| compound | symmetry | system | theory | remark | result | observed |
|---|---|---|---|---|---|---|
| Hf<sub>2</sub>Zr<sub>2</sub>C<sub>3</sub>N | R-3m, No. 166 | neutral N vacancy, pure-element reservoirs, 32-atom supercell | MACE-MPA-0 (machine-learned potential) | - | defect formation enthalpy ΔH<sub>f</sub> 3.60 eV | - |
| In<sub>6</sub>Al | C2/m, No. 12 | (001) face, 9.4 Å thick film | GGA-PBE | - | theoretical energy band gap 0.00 eV | - |
| B1 LiCl | - | (110) face, 19.7 Å thick film | GGA-PBEsol | - | E<sub>vac</sub> − E<sub>VBM</sub> 6.68 eV | - |
| PtCu | - | (11-20)-cut slab, approximately 10 Å thick, {110} in cubic notation, with nickel replacing the outermost copper | AM05 | - | density of electronic states g(E) within roughly 0.2 eV on either side of the Fermi level 0.962 states/eV per atom; spin polarization near E<sub>F</sub> -36.30 %; highest spin moment of any atom 0.720 μB | - |
| Li<sub>3</sub>Ti<sub>8</sub>O<sub>16</sub> | P-4m2, No. 115 | neutral O vacancy (site 4 of 4), calculated in a cell of 27 atoms | GGA-PBEsol | - | density of electronic states g(E) within roughly 0.4 eV on either side of the Fermi level 0.370 states/eV per atom | - |
| SrCo<sub>2</sub>Ge<sub>2</sub> | I4/mmm, No. 139 | (101) face, 11.2 Å thick film | GGA-PBEsol | - | average nearest-neighbor distance 2.402 angstrom; separation of the film's two opposite outermost atomic planes 10.34 angstrom; shortest interatomic distance 2.176 angstrom | - |
| NbMo<sub>2</sub>S<sub>6</sub> | Cm, No. 8 | - | GFN1-xTB (tight binding) | - | volume 16.9 Å^3/atom | - |
| KRbSn<sub>2</sub>O<sub>3</sub> | R-3m, No. 166 | - | PW91 | doubtful: it includes the strain energy of another functional's geometry | energy of mixing ΔE<sub>mix</sub> (reference states: Rb<sub>2</sub>Sn<sub>2</sub>O<sub>3</sub> and K<sub>2</sub>Sn<sub>2</sub>O<sub>3</sub>, both in space group R-3m) 2.648 meV atom⁻¹ | - |
| 3R-WS<sub>2</sub> | - | two-dimensional crystal, 4L | PBE+D3(BJ) | - | average nearest-neighbor distance 2.408 angstrom; vertical distance between the top and bottom atoms 21.34 angstrom; mean interlayer distance 6.061 angstrom | - |
| Cd<sub>3</sub>HgZnTe<sub>5</sub> | Cm, No. 8 | - | PBE+D3(BJ) | doubtful: it includes the strain energy of another functional's geometry | E<sub>f</sub> -0.29 eV/atom | - |
| orthorhombic Cd8SSeTe6 | Pmm2 | - | Stillinger-Weber (force field) | - | volume 31.9 Å^3/atom | - |
| Cr3Te | Fm-3m | (110) surface, 8.3 Å film | WC | doubtful | density of electronic states g(E) within roughly 0.2 eV on either side of the Fermi level 0.872 states/eV per atom; spin polarization near E<sub>F</sub> 5.71 %; highest spin moment of any atom 1.941 μB | - |
| Zr2PtNi | Amm2 | (010) surface, 6.7 Å film | GGA-PBEsol | - | density of electronic states g(E) within roughly 0.2 eV on either side of the Fermi level 0.921 states/eV per atom | - |
| FeB-type ZrSi | - | (001) face, 7.9 Å thick film | DFT-LDA | doubtful: it includes the strain energy of another functional's geometry | γ<sub>surf</sub> 2.62 J m-2 | - |
| GeSi<sub>3</sub>C<sub>4</sub> | Cm, No. 8 | - | GGA-PBE | - | lattice parameter a 9.890 angstrom; b lattice parameter 2.863 angstrom; c-axis length 6.686 angstrom; calculated density 3.739 g/cm^3; average nearest-neighbor distance 1.805 angstrom; ∠(a, c) of the conventional cell 106.0 ° | - |
| rock-salt HfN | Fm-3m | C substituting for N, 1 in 27 | r2SCAN meta-GGA | doubtful | energy of substitution 1.02 eV | - |
| HfZrTiN<sub>3</sub> | Imm2, No. 44 | (010) face, 4.5 Å thick film | GGA-PBE | - | workfunction 2.70 eV | - |
| Ca<sub>2</sub>SeTe | R3m, No. 160 | - | HSE06@PBE | - | theoretical energy band gap 3.23 eV | - |
| InGaSeTe | Pm, No. 6 | - | PBE+D3(BJ) | - | volume 29.4 Å^3/atom | - |
| NiAs-type PtBi | P63/mmc | - | GGA-PBEsol | - | volume 22.6 Å^3/atom | volume = 22.13 Å³/atom (diffraction) |
| TiBr<sub>2</sub>Cl<sub>2</sub> | C2, No. 5 | - | r2SCAN meta-GGA | doubtful: it includes the strain energy of another functional's geometry | E<sub>f</sub> -1.64 eV/atom | - |
| Hg<sub>2</sub>ZnSeTe<sub>2</sub> | Imm2, No. 44 | neutral Te interstitial, calculated in a cell of 30 atoms | GGA-PBEsol | - | theoretical HOMO-LUMO energy gap ΔE<sub>HL</sub> 0.000 eV | - |
| CoNi<sub>3</sub>HfZrSi<sub>4</sub> | P2, No. 3 | - | GGA-PBEsol | - | mean bond length at the Co site for 4-fold coordination 2.233 angstrom; mean bond length at the Ni site for 4-fold coordination 2.243 angstrom | - |
| K<sub>2</sub>La<sub>2</sub>Si<sub>3</sub>CO<sub>12</sub> | Pm, No. 6 | - | SevenNet-0 (machine-learned potential) | - | E<sub>f</sub> -2.49 eV/atom | - |
| Si11PC4 | Imm2 | - | GGA-PBE | - | density of electronic states g(E) within roughly 0.4 eV on either side of the Fermi level 0.152 states/eV per atom | - |
| Mg<sub>3</sub>CdZn<sub>4</sub>O<sub>8</sub> | P3m1, No. 156 | - | GGA-PBEsol | - | E<sub>f</sub> -1.88 eV/atom | - |
| rock-salt NiO | - | - | GGA-PBE | not the ground state | lattice parameter a 4.213 angstrom | a = 4.19 Å (cF8) |
| MgHgZnTe<sub>3</sub> | P3m1, No. 156 | - | GGA-PBEsol | - | theoretical widest band gap in the vicinity of the Fermi level 0.338 eV; theoretical HOMO-LUMO energy gap ΔE<sub>HL</sub> 0.338 eV | - |
| CdZn4S4Se | Cm | neutral Cd-on-Zn antisite (site 3 of 4), 30-atom cell, from the pure elements | SCAN | doubtful: it includes the strain energy of another functional's geometry | defect formation enthalpy ΔH<sub>f</sub> 0.20 eV | - |
| HfSnZr<sub>2</sub>O<sub>6</sub>S<sub>2</sub> | Fmm2, No. 42 | Zr-site Cu, substitution level 1/4 | r2SCAN meta-GGA | doubtful: it includes the strain energy of another functional's geometry | energy of substitution 8.92 eV | - |
| Ga<sub>5</sub>P<sub>3</sub>As<sub>2</sub> | Cm, No. 8 | neutral Ga vacancy (site 1 of 5), calculated in a cell of 30 atoms | PBEsol+D3(BJ) | doubtful: the moment doesn't fit the electron count, so bands are partly filled on this k-mesh | total spin magnetic moment of the cell 0.541 μB; highest spin moment of any atom 0.125 μB | - |
| Ga<sub>2</sub>NP | R3m, No. 160 | (11-20) face, 5.3 Å thick film | GGA-PBEsol | - | E<sub>vac</sub> − E<sub>CBM</sub> 4.53 eV | - |